Formula	Space group	Case	measured	Method	Remark	Result
Ti₅Co₂	C2/c	-	-	DFT-LDA	-	calculated energy band gap 0.00 eV
C₁₂H₁₀Cl₂HgN₂O₄	P1̄	-	a = 3.83, b = 6.563, c = 14.583 Å (single crystal, 298 K, single-crystal X-ray diffraction, on the paper's own axes)	r²SCAN+D3(BJ)	-	a-axis length 3.752 angstrom; lattice parameter b 6.471 angstrom; lattice parameter c 14.40 angstrom; theoretical density 2.524 g/cm3; mean distance to the closest neighbouring atom 1.271 angstrom
Pd3Al2Sn3	R-3m	-	-	GGA-PBEsol	-	lowest optical phonon frequency at Γ (imaginary shown as negative) -113.1 1/cm
AgAuZnSiS₄	I4̄	+2% biaxial strain parallel to (001)	-	HSE06 hybrid DFT	-	a-axis length 5.405 angstrom; lattice parameter c 11.56 angstrom; theoretical density 5.179 g/cm3; mean distance to the closest neighbouring atom 2.276 angstrom; minimum distance from S to its nearest neighbors 2.146 angstrom; first-shell S bond distance (max.) 2.551 angstrom
MgZnSSe	Pm	-0.8% biaxial strain parallel to (001)	-	GGA-PBEsol	-	mean atomic volume 22.3 A^3/atom
W₃Se₄	P6₃/m	-	-	optB88-vdW	doubtful: the average over energy may be far from the value at the Fermi level itself, and can even change the other way	density of states within about 0.4 eV of the Fermi energy 0.569 states/eV per atom
MoCr4Al	F-43m	-0.75% uniaxial strain along [110]	-	r2SCAN meta-GGA	-	mean atomic volume 12.6 A^3/atom
hexagonal FeGe	P6/mmm	-	FeGe (cubic B20, P213): saturation moment per atom 0.5 μB	HSE06 hybrid DFT	-	magnetization M 1.35 μB per atom
PbGeSi₃	C2/m	-	-	DFT-LDA	doubtful: it includes the strain energy of another functional's geometry	ΔH_f 0.20 eV per atom
Lu₂Co₃NiSi₄	I2₁2₁2₁	-	-	r2SCAN meta-GGA	-	theoretical density 8.297 g/cm3; mean distance to the closest neighbouring atom 2.383 angstrom; a-axis length 5.397 angstrom; lattice parameter b 9.629 angstrom; lattice parameter c 10.75 angstrom
SnBr2	P42/mnm	-	-	DFT-LDA	doubtful: it includes the strain energy of another functional's geometry	total-energy difference E − E_Pnma 46.27 meV atom⁻¹
C6H16Ga2Cl4N2	P-1	-	-	HSE06+BSE	-	ground-state direct-exciton binding energy 1.887 eV; energy of the first bright exciton 4.880 eV; BSE refractive index at 589 nm 1.738